Calculated properties

Zr2IrGa3 (R-3m); DFT-r2SCAN; atomic volume 16.7 Å³/atom
trimagnesium dinitride (Mg₃N₂) (R3̄c), (112̄0) facet, 10.8 Å thick film; DFT-r2SCAN; E_vac − E_CBM 2.10 eV
MnFe₂PtNi₂ (P4mm), (110) facet, 5.6 Å thick film; DFT-r2SCAN (remark: not the ground state); work function φ 4.66 eV
PrRuGe (P4/nmm), (100) facet, 4.2 Å thick film; BEEF-vdW; calculated bandgap 0.00 eV
Cu₂P (P4/nmm), (100) facet, 10.9 Å thick film; vdW-DF-C09; work function φ 5.11 eV
Hg3STe2 (Imm2), (100) surface, 4.5 Å film; DFT-r2SCAN; E_vac − E_CBM 3.82 eV
ordered Cs₀.₇₅K₀.₂₅Au (Im3̄m); PET-OMAD-S+D3(BJ) (machine-learned potential); S-wave velocity of the polycrystalline material 1.145 km s⁻¹; Debye temperature from elastic wave velocities 120.7 K
Sr₂CuP₂O₈ (C2/m), (001) facet, 18.8 Å thick film; DFT-HSE06 (remark: not the ground state); E_vac − E_CBM 3.49 eV
Al₂NP (P4̄m2), neutral phosphorus self-interstitial (Pᵢ), 32-atom host supercell; DFT-r2SCAN (remark: doubtful: the average over energy may be far from the value at the Fermi level itself, and can even change the other way); electronic DOS in a window of about ±0.4 eV centered on the Fermi energy 0.103 states/eV per atom
ZrMo2B4 (C2/m), Ta substituting for Mo, 1 in 10; DFT-PBEsol; electronic DOS in a window of about ±0.4 eV centered on the Fermi energy 0.346 states/eV per atom
Hf₃PtS₄Te₄ (P2/m), neutral sulfur self-interstitial (Sᵢ), 24-atom host supercell; OFR2; electronic DOS in a window of about ±0.4 eV centered on the Fermi energy 0.262 states/eV per atom
Rh₅NiS₈ (I4̄m2), neutral vacancy on the rhodium sublattice (VRh) (4-fold site), 28-atom supercell, elemental reference states; DFT-PBEsol; E_form 1.53 eV
Nb₄NiPt₃ (Fmm2); PET-OMat-S (machine-learned potential); G_VRH 70.36 GPa; Young's modulus (Voigt–Reuss–Hill average) 189.5 GPa; largest normal-mode wavenumber at the simulation cell's Brillouin-zone center 235.9 cm⁻¹; ΔH_mix relative to NbPt (Pmma) and NbNi (Pmma) 7.579 meV atom⁻¹; polycrystalline Poisson's ratio ν (Hill average) 0.346; longitudinal sound speed in the polycrystalline material 4.787 km s⁻¹
Sb₆S₃Se₂Te₄ (Cm), 2D sheet, 1-layer; HSEsol; calculated bandgap 0.99 eV
dititanium carbide (Ti₂C) (Pnma), (100) facet, 5.0 Å thick film; DFT (LDA) (remark: doubtful); work function φ 2.68 eV
Cs₂LiSb (Cmcm); DFT-HSE06; lattice parameter a 11.72 Å; lattice constant b 8.854 Å; cell parameter along the c axis 6.785 Å; density 3.722 g cm⁻³; mean nearest-neighbour distance 3.296 Å; smallest interatomic separation 2.686 Å
Ta2WMn (Pmma); DFT-r2SCAN; lattice parameter a 4.467 Å; lattice constant b 3.139 Å; cell parameter along the c axis 8.874 Å; density 16.03 g cm⁻³; mean nearest-neighbour distance 2.659 Å; smallest interatomic separation 2.608 Å
Mg5ZnGa4 (P4/mmm), (110) surface, 9.3 Å film; DFT-HSE06 (remark: doubtful: the cells may differ in a second way, such as a distortion that only some of them made, so their differences needn't come from the stated change); work function φ 3.88 eV
ordered In₀.₂₅Ga₀.₃₇₅Al₀.₃₇₅P (Pm), substitutional lead impurity at the aluminum site (PbAl) (site 2 of 3), 1/6 substitution; PET-OMat-S (machine-learned potential); ΔE_sub 2.12 eV
BaMn₂PAs (I4mm); PBEsol+DMFT; largest persistent d-electron local moment in the paramagnet 2.462 μ_B; maximum instantaneous local moment of a d shell 2.955 μ_B
TlAlPo₂ (I4/mcm); PET-MAD-S 1.6 (machine-learned potential); atomic volume 34.7 Å³/atom
zirconium(IV) silicate (ZrSiO₄) (I4₁/amd), substitutional antimony impurity at the silicon site (SbSi), 1/6 substitution; DFT-HSE06 (remark: doubtful: the cell isn't fully relaxed); calculated largest gap near EF 3.166 eV; calculated gap between the highest occupied and lowest unoccupied levels 0.826 eV; net spin magnetisation per cell 1 μ_B; largest atomic spin magnetic moment 0.138 μ_B [experiment: undoped ZrSiO4 (I41/amd): band gap 7.1 eV (estimate from synchrotron-excited luminescence spectra)]
ordered PbSe₀.₂₅Te₀.₇₅ (Pmmm), neutral interstitial oxygen atom (Oᵢ), 32-atom supercell, elemental reference states; DFT-PBEsol; E_form -0.60 eV
Ba₉In₄ (P1̄), neutral vacancy on the barium sublattice (VBa) (3-fold site), in the indium-rich limit, using a cell of 26 atoms; DFT-HSE06 (remark: doubtful: it includes the strain energy of another functional's geometry); E_form 0.63 eV
Ba₄Zn₂In (R3̄m), (112̄0) facet, 8.6 Å thick film; DFT-HSE06; work function φ 2.49 eV
ZrW₂ (P6₃/mmc); EAM (force field); atomic volume 18.5 Å³/atom [experiment: ZrW2 (Fd-3m): volume 18.40 Å³/atom (diffraction)]
inverse perovskite Ba₃SiO, (001) facet, 7.4 Å thick film; SG4; E_vac − E_CBM 1.37 eV
Fr₃Bi, (110) thin film, thickness ≈ 10 Å, Na substituted for the outermost Fr; HISS (remark: doubtful); electronic DOS in a window of about ±0.2 eV centered on the Fermi energy 0.470 states/eV per atom
arsenopyrite-type iridium dinitride, substitutional hafnium impurity at the iridium site (HfIr), 1/16 substitution; DFT-HSE06; calculated largest gap near EF 0.690 eV; calculated gap between the highest occupied and lowest unoccupied levels 0.000 eV
Hf₃Te₂ (I4/mmm), substitutional cadmium impurity at the hafnium site (CdHf) (10-fold site), 1/15 substitution; r2SCAN+rVV10; electronic DOS in a window of about ±0.4 eV centered on the Fermi energy 0.487 states/eV per atom
ordered Mo₀.₅W₂.₅FeS₄ (P1); DFT-r2SCAN; average distance between W and its 9 nearest neighbours 2.570 Å
PtNiSn₂ (P4mm); DFT-r2SCAN; lattice parameter a 3.695 Å; cell parameter along the c axis 5.338 Å; density 11.19 g cm⁻³; mean nearest-neighbour distance 2.635 Å; average distance between Pt and its 10 nearest neighbours 2.909 Å